First-principles data

Calculations on IrCu2Ni in I4/mmm (-2.4% biaxial strain in the (100) plane, other dimensions held) with PBEsol+DMFT yield a largest long-lived d-shell local moment in the paramagnetic state of 0.236 μ_B, a largest unscreened (instantaneous) d-shell local moment of 1.017 μ_B and a quasiparticle mass enhancement of 1.291.
Calculations on C6H7FO3 in P1, No. 1 (at p = 4 GPa) with rVV10 yield a directionally averaged hole effective mass (harmonic mean) of 4.549 m₀.
With GLLB-SC, we obtain for Ag1 B2 Li1 S4 in I-4, No. 82 a directionally averaged hole effective mass (harmonic mean) of 1.163 m₀.
With r²SCANh, we obtain for SNF in P-421c (at 1 GPa) a computed band-gap energy of 4.52 eV.
Calculations on Ba2 Lu2 O5 in Ima2, No. 46 with GGA-PBEsol yield a computed band-gap energy of 2.22 eV.
Calculations on Ti2Ir4Ni2B in I4/mmm with r²SCAN (remark: without LO-TO splitting) yield a highest-frequency Γ mode without LO–TO splitting of 717 cm^-1.
Calculations on Ag1 Bi2 Sb1 in Pmmm, No. 47 with GGA-PBEsol yield a formation enthalpy of 0.15 eV/atom.
With r²SCAN, we obtain for Fe2 In1 Ti1 in P4/mmm, No. 123 (remark: doubtful: it relaxed to a cell whose proportions differ from the given one's by over 8%) a net magnetic moment μ of 0.90 μB per atom.
With r²SCAN, we obtain for Cd1 Hg2 Te4 Zn1 in R3m, No. 160 a formation enthalpy of -0.36 eV/atom.
Calculations on Ba1 Hf1 P2 in R-3m, No. 166 with SCAN+rVV10 yield a DOS within ~0.2 eV of EF of 0.143 states/eV per atom.
With r²SCAN, we obtain for BaSrGa2F10 in Imm2 (remark: doubtful) an average volume per atom of 15.7 Å3/atom.
Calculations on Ti3HfMn4 in Fmmm with GGA-PBEsol yield a net magnetic moment μ of 0.34 μB per atom.
Calculations on Al3 As1 N2 in I-4m2, No. 119 with LDA yield a DOS within ~0.2 eV of EF of 0.075 states/eV per atom.
With sX-LDA, we obtain for a sheet of Ge2Bi2Se5 (+1% biaxial strain in its plane) an ionization potential of 6.12 eV.
With HSE, we obtain for Ba2 Bi1 Nb1 O6 in I4/m, No. 87 (lattice parameters set to Ba2TlNbO6 values) a mean nearest-neighbour distance of 2.140 Å and a ⟨d⟩ from the Bi site to its 6 NNs of 2.288 Å.
With LDA, we obtain for In1 Ni1 Y1 in P-62m, No. 189 (remark: doubtful: it includes the strain energy of another functional's geometry) a formation enthalpy of -0.53 eV/atom.
Calculations on Ag2 Cd1 Mg1 in P4/mmm, No. 123 with HSE yield an average volume per atom of 18.8 Å3/atom. In the lab, Ag2 Cd1 Mg1 (Fm-3m) shows a volume of 18.29 Å³/atom (diffraction).
Calculations on Pt2NiAl3 in P-4m2 with v2-sregTM yield a DOS within ~0.2 eV of EF of 0.498 states/eV per atom.
Calculations on La6 O12 U1 in R-3, No. 148 ((0001) plane strained biaxially by +1%) with HSE yield a computed band-gap energy of 3.73 eV.
With r²SCAN, we obtain for Ba3 Fe2 Nb1 S9 in P-3m1, No. 164 (at p = 0.5 GPa) an average volume per atom of 22.1 Å3/atom.
Calculations on S1 Se1 Sn4 Te2 in Cmmm, No. 65 with r²SCAN yield a computed band-gap energy of 0.00 eV.
Calculations on Cu2 In1 Mn6 in Immm, No. 71 with BLYP (remark: not the ground state; doubtful) yield a DOS within ~0.2 eV of EF of 0.778 states/eV per atom.
With rVV10, we obtain for C6H12AgN2O8 in P-1 (at 2 GPa) (remark: doubtful: the average over energy may be far from the value at the Fermi level itself, and can even change the other way) a DOS within ~0.4 eV of EF of 0.097 states/eV per atom.
With HSE06+D3, we obtain for C6H10Cl4N4Pt in P-1, No. 2 (at p = 1.5 GPa) a computed band-gap energy of 3.87 eV.